Calculated properties

rutile-type MnF₂ by DFT-r2SCAN → transverse wave speed cT in a polycrystalline solid 2.716 km/s, Debye temperature (elastic) 387.2 K [measured: transverse speed of sound 2.841 km/s (rutile, 300 K, Hill average of single-crystal constants, pulse ultrasonic), Debye temperature 397.6 K (rutile, 298 K, from elastic constants, from Hill average sound velocities at room temperature, resonance)]
wurtzite SiC, started as wurtzite by PBE+D3 → transverse wave speed cT in a polycrystalline solid 7.658 km/s, Debye temperature (elastic) 1149 K [measured: SiC (3C, F-43m): Debye temperature 1200 K; SiC (phase not stated): transverse speed of sound 7.27 km/s]
trigonal Al₃P₂As (space group P3m1, #156) by DFT-PBEsol → transverse wave speed cT in a polycrystalline solid 3.922 km/s, Debye temperature (elastic) 469.3 K
HfTa (space group Cmmm), on the lattice of TiTa by DFT-PBEsol → transverse wave speed cT in a polycrystalline solid 1.778 km/s, Debye temperature (elastic) 232.5 K [measured: unstrained HfTa (alloy, Im-3m): Debye temperature 151.6 K (calorimetric, low-temperature specific heat)]
monoclinic PbSi₇C₈ (space group Pm, #6) by DFT-PBEsol → transverse wave speed cT in a polycrystalline solid 5.779 km/s, Debye temperature (elastic) 849.5 K
orthorhombic Ga₄PAs₂Sb (space group Pmm2, #25) by DFT-PBEsol → transverse wave speed cT in a polycrystalline solid 2.821 km/s, Debye temperature (elastic) 326.1 K
monoclinic Ta₃WC₄ (space group C2/c, #15) by PET-MAD-S 1.6 (machine-learned potential) → transverse wave speed cT in a polycrystalline solid 3.216 km/s, Debye temperature (elastic) 480.4 K
h-ScN (space group P63/mmc), started as wurtzite by DFT-PBE → transverse wave speed cT in a polycrystalline solid 4.401 km/s, Debye temperature (elastic) 614.2 K [measured: ScN (Fm-3m): Debye temperature 721 K]
orthorhombic TiTaGe₂ (space group Amm2, #38) by DFT-PBEsol → transverse wave speed cT in a polycrystalline solid 2.224 km/s, Debye temperature (elastic) 295.2 K
Cu2HgSiTe4 (space group Ama2) by DFT (LDA) → transverse wave speed cT in a polycrystalline solid 1.875 km/s, Debye temperature (elastic) 208.3 K
orthorhombic Al₃PAs₂ (space group Imm2, #44), on the lattice of Ga3PAs2 by DFT-PBEsol → transverse wave speed cT in a polycrystalline solid 3.531 km/s, Debye temperature (elastic) 419.7 K
orthorhombic Ni₂VSi (space group Pmm2, #25) by DFT-PBE → transverse wave speed cT in a polycrystalline solid 2.874 km/s, Debye temperature (elastic) 425.2 K
Sc2InAlN4 (space group Cmmm) by DFT-PBE → transverse wave speed cT in a polycrystalline solid 4.995 km/s, Debye temperature (elastic) 735.7 K
trigonal InBSb₂ (space group P3m1, #156) by DFT-PBEsol → transverse wave speed cT in a polycrystalline solid 1.887 km/s, Debye temperature (elastic) 214.6 K
orthorhombic InAl₂N₃ (space group Cmc2₁, #36) by DFT-PBE → transverse wave speed cT in a polycrystalline solid 4.460 km/s, Debye temperature (elastic) 642.0 K
monoclinic In₃AlN₄ (space group Pm, #6) by DFT-PBEsol → transverse wave speed cT in a polycrystalline solid 3.203 km/s, Debye temperature (elastic) 441.7 K
cubic PtIrSi (space group F4̄3m, #216) by DFT-PBEsol → transverse wave speed cT in a polycrystalline solid 2.511 km/s, Debye temperature (elastic) 341.6 K
Al3PAsSb (space group P3m1) by DFT-PBEsol → transverse wave speed cT in a polycrystalline solid 3.200 km/s, Debye temperature (elastic) 367.4 K
orthorhombic Al₃BP₂As₂ (space group Pmm2, #25) by DFT-PBE → transverse wave speed cT in a polycrystalline solid 3.971 km/s, Debye temperature (elastic) 486.3 K, harmonic mean of the directional hole effective masses 0.293 m0
orthorhombic PbSi₃C₄ (space group Pmm2, #25) by GFN1-xTB (tight binding) → transverse wave speed cT in a polycrystalline solid 4.465 km/s, Debye temperature (elastic) 636.0 K
hexagonal SiSn (space group P6₃mc, #186) by DFT-PBEsol → transverse wave speed cT in a polycrystalline solid 2.872 km/s, Debye temperature (elastic) 316.6 K
Y2ScInN4 (space group P2/m) by DFT-PBEsol → transverse wave speed cT in a polycrystalline solid 4.209 km/s, Debye temperature (elastic) 590.0 K
orthorhombic Ta₂SiGe (space group Pmm2, #25) by DFT-PBEsol → transverse wave speed cT in a polycrystalline solid 2.151 km/s, Debye temperature (elastic) 286.0 K
monoclinic HfZr₂N₃ (space group C2/c, #15) by SevenNet-l3i5 (machine-learned potential) → transverse wave speed cT in a polycrystalline solid 3.637 km/s, Debye temperature (elastic) 526.8 K
α-quartz SiO₂ (space group P3₂21, #154) by DFT-PBEsol → transverse wave speed cT in a polycrystalline solid 3.916 km/s, Debye temperature (elastic) 540.6 K [measured: transverse speed of sound 4.05 km/s (Voigt-Reuss-Hill average of measured elastic constants), Debye temperature 602 K (hexagonal, from elastic constants, from elastic data)]
monoclinic Na₃F₂Cl (space group C2/c, #15) by DFT-PBEsol → transverse wave speed cT in a polycrystalline solid 2.554 km/s, Debye temperature (elastic) 335.2 K
rhombohedral CdZnO₂ (space group R3̄m, #166) by DFT-r2SCAN → transverse wave speed cT in a polycrystalline solid 2.654 km/s, Debye temperature (elastic) 396.0 K
monoclinic Te (space group C2/m, #12) by DFT (LDA) → transverse wave speed cT in a polycrystalline solid 1.276 km/s, Debye temperature (elastic) 136.6 K [measured: Te (P3121): Debye temperature 152 K (compiled low-temperature limit); Te (P3221): transverse speed of sound 1.41 km/s (polycrystal, 98% dense, ultrasonic pulse-echo)]
CuAl3 (space group C2/m) by DFT-r2SCAN → transverse wave speed cT in a polycrystalline solid 3.341 km/s, Debye temperature (elastic) 454.6 K
hexagonal SiGe (space group P6₃/mmc, #194) by DFT (LDA) → transverse wave speed cT in a polycrystalline solid 2.516 km/s, Debye temperature (elastic) 324.8 K
trigonal SnGeSi₄ (space group P3m1, #156) by DFT-r2SCAN → transverse wave speed cT in a polycrystalline solid 3.884 km/s, Debye temperature (elastic) 450.9 K
orthorhombic Mg₅ZnO₆ (space group Cmmm, #65) by DFT-PBE → transverse wave speed cT in a polycrystalline solid 5.175 km/s, Debye temperature (elastic) 799.2 K